Computed values

DFT-LDA predicts that Zn2SeTe [P3m1] has an elastic-constant Debye temperature TD of 252.5 K. optB88-vdW gives Zn3Ag [P-6m2] (remark: doubtful) a density of electronic states g(E) within roughly 0.2 eV on either side of the Fermi level of 0.219 states/eV per atom and a mean Fermi speed of 12.12 10⁵ m/s. Measurements on unstrained Na2PtO3 (Fddd) find a volume of 11.17 Å³/atom (diffraction). PET-MAD-S 1.6 (machine-learned potential) gives Na2PtO3 [Fddd] (-2% biaxial strain in the (001) plane) an average volume per atom of 10.8 Å³/atom. PET-OMat-S (machine-learned potential) gives W2As3 [C2/m] (+0.8% [100] uniaxial strain) an average volume per atom of 17.8 Å³/atom. optB86b-vdW gives a two-dimensional (2D) nanosheet of silicon an E_vac − EF of 4.68 eV. Experiment gives FeSrO2 (P4/mmm) a volume of 13.84 Å³/atom (diffraction). GGA-PBE predicts that infinite-layer FeSrO2 (ferromagnetic order) has an average volume per atom of 13.6 Å³/atom. PET-OMAD-S (machine-learned potential) gives CSi7 [Pm] a bulk modulus K of 102 GPa. GGA-PBEsol gives HgAg2Si [F-43m] a crystal density of 10.34 g/cm³, a mean nearest-neighbor separation of 2.851 Å, a cell parameter a of 6.585 Å and a ⟨d⟩ from the Si site to its 8 NNs of 2.851 Å. r²SCAN gives a two-dimensional (2D) nanosheet of Ga2SeS (biaxial strain ε∥ = -1%) (remark: doubtful) an electron band mass of 0.51 m₀. DFT-LDA predicts that SnPbSSe [P4/mmm] (+1% [110] uniaxial strain) has a cell parameter a of 4.176 Å, a unit cell dimension c of 5.888 Å, a crystal density of 7.067 g/cm³, a mean nearest-neighbor separation of 2.937 Å, a shortest Pb–neighbor distance in the first coordination shell of 2.937 Å and a longest Pb–neighbour distance in the first coordination sphere of 2.969 Å. DFT-LDA gives Ga2SiTe [P3m1] (under biaxial strain of +2% in the (0001) plane, other dimensions fixed) a strain energy per atom of 9.127 meV per atom and a half-trace of the in-plane stress tensor (compression negative) of 2.756 GPa. GGA-PBEsol gives PdNiGeSi [Pmn21] (+0.8% biaxial strain in the (001) plane) a density of electronic states g(E) within roughly 0.2 eV on either side of the Fermi level of 0.256 states/eV per atom, a strain energy per atom of 1.240 meV per atom and a half-trace of the in-plane stress tensor (compression negative) of 1.886 GPa.